| formula | symmetry | case | theory | atomic volume [Å³/atom] | observed |
|---|---|---|---|---|---|
| BaZnSb2 | P4/nmm | (001)-plane biaxial strain: +1.6% | PET-OMAD-S (machine-learned potential) | 29 | - |
| Ag2InSeS2 | Cc | (001)-plane biaxial strain: +1% | MACE-MPA-0 (machine-learned potential) | 26 | - |
| Ag2PtCu4Al3 | P3m1 | - | MACE-MPA-0 (machine-learned potential) | 16 | - |
| CaIn5O8 | F-43m | - | DFT-PBEsol | 14 | - |
| Sb2Se3 | R-3c | - | DFT (r2SCAN) | 31 | Sb2Se3 (Pnma): volume = 26.92 Å³/atom (diffraction) |
| Hf4CoSe8 | C2/m | - | DFT-PBEsol | 21 | - |
| Fe6BSi2 | P-62m | (0001)-plane biaxial strain: +3% | DFT (r2SCAN) | 11 | - |
| β-Ge3N4 | P6_3/m | (11-20)-plane biaxial strain: +3% | hybrid DFT (HSE06) | 13 | - |
| ordered Cd0.4Hg0.6S | R3m | uniaxial strain ε = +2.4% along [1-100] | PET-MAD-S 1.6 (machine-learned potential) | 26 | - |
| C9H6FNO3Te | P-1 | - | r2SCAN+D3(BJ) | 11 | - |
| C6H8N8O8 | C2/m | external pressure of 4.5 GPa | r2SCAN+D3(BJ) | 8 | C6H8N8O8 (C2/m) at ambient pressure: volume = 9.69 Å³/atom (294 K, diffraction) |
| Rb | I4_1/amd | - | PET-OMat-S (machine-learned potential) | 95 | Rb (Im-3m): volume = 88.56 Å³/atom (90 K, diffraction) |
| AgBC4PN3 | R3m | uniaxial strain ε = +1.2% along [11-20] | PET-OMat-S (machine-learned potential) | 21 | - |
| V4Pd5Pt3 | C2 | - | DFT-PBEsol | 14 | - |
| Ga4AlP2As3 | Imm2 | +1.2% biaxial strain in the (010) plane | PET-MAD-S 1.6 (machine-learned potential) | 22 | - |
| diamond (C) | - | - | MS2 | 6 | volume = 5.67 Å³/atom (293 K, diffraction) |